DFT results

monoclinic Cs2MoO2S2 in C2/c (biaxial ε∥ = -3.6%, (001) plane) was studied in DFT (r2SCAN), where its lowest optical phonon at the zone centre (negative if imaginary) equals 27.10 cm⁻¹, its mean electronic relative permittivity equals 3.320 and its long-wavelength refractive index (mean over directions) equals 1.822.

Within hybrid DFT (HSE06), tetragonal Pt2FePd5 in I4/mmm is found to have a net magnetic moment of 0.8 μB per atom.

Within hybrid DFT (HSE06), hexagonal ordered Mg0.5Zn0.5S0.5Se0.5 in P63mc is found to have a computed band gap of 3.1 eV.

tetragonal ordered HfCuSiAs0.5P0.5 in P4mm was studied in DFT-PBEsol, where its elastic constant C33 equals 206.2 GPa, its elastic constant C44 equals 90.31 GPa, its Poisson's ratio (Hill average) equals 0.249, its longitudinal speed of sound in a polycrystal equals 5.474 km/s, its transverse speed of sound in a polycrystal equals 3.164 km/s and its elastic Debye temperature equals 423.8 K.

Pb2Sn2SSe3 in Pmm2 was studied in HISS, where its computed band gap equals 0.3 eV.

hexagonal YNi2Ge in P63/mmc was studied in DFT-PBEsol, where its computed band gap equals 0.0 eV.

Within DFT (r2SCAN), Ba3InO4F in I4/mcm is found to have a volume of 18 Å³ per atom.

tetragonal TiSn5In2O2 in I4/mmm was studied in r2SCAN+D3(BJ), where its formation energy equals -0.4 eV per atom.

Within hybrid DFT (HSE06), orthorhombic ordered Cs0.5Na0.5AuF4 in Imm2 is found to have a computed band gap of 4.7 eV.

Within DFT-PBEsol, monoclinic Ba6Sn2PbGe3 in C2 is found to have a longitudinal speed of sound in a polycrystal of 3.056 km/s, a transverse speed of sound in a polycrystal of 1.711 km/s and an elastic Debye temperature of 172.9 K.

Within PET-OMAD-S (machine-learned potential), monoclinic ordered Sn0.25Si0.25Ge0.5 in Pm (uniaxial strain ε = -1% along [010]) (remark: without LO-TO splitting) is found to have a highest zone-center phonon frequency of 371 cm⁻¹.

Within DFT (LDA), hexagonal TiS in P-6m2 (applied [1-100]–[0001] shear of +0.75%) is found to have a density of states within about 0.2 eV of the Fermi level of 0.196 states/eV per atom, a mean Fermi velocity of 2.245 10⁵ m/s, an energy relative to the unstrained cell of 0.418 meV/atom and a shear stress of 1.278 GPa.

Within SevenNet-l3i5+D3(BJ) (machine-learned potential), trigonal ordered Mg0.5Cd0.25Hg0.25Te in P3m1 (biaxial ε∥ = +1%, (0001) plane) is found to have an energy relative to the unstrained cell of 1.187 meV/atom and a mean in-plane stress, positive in tension of 0.555 GPa.

Within PET-MAD-S 1.6 (machine-learned potential), orthorhombic ordered CaZn2Si0.5Ge1.5 in Amm2 is found to have a highest zone-centre vibration of the computed cell of 345.4 cm⁻¹.

cubic Mn3Pb in Fm-3m was studied in MACE-MPA-0 (machine-learned potential) (remark: not the ground state), where its formation energy equals 0.4 eV per atom.

vacancy-ordered double perovskite Cs2SnCl6 was studied in PET-OMAD-S (machine-learned potential), where its volume equals 31 Å³ per atom. Experimentally, it has a volume of 30.97 Å³/atom (diffraction).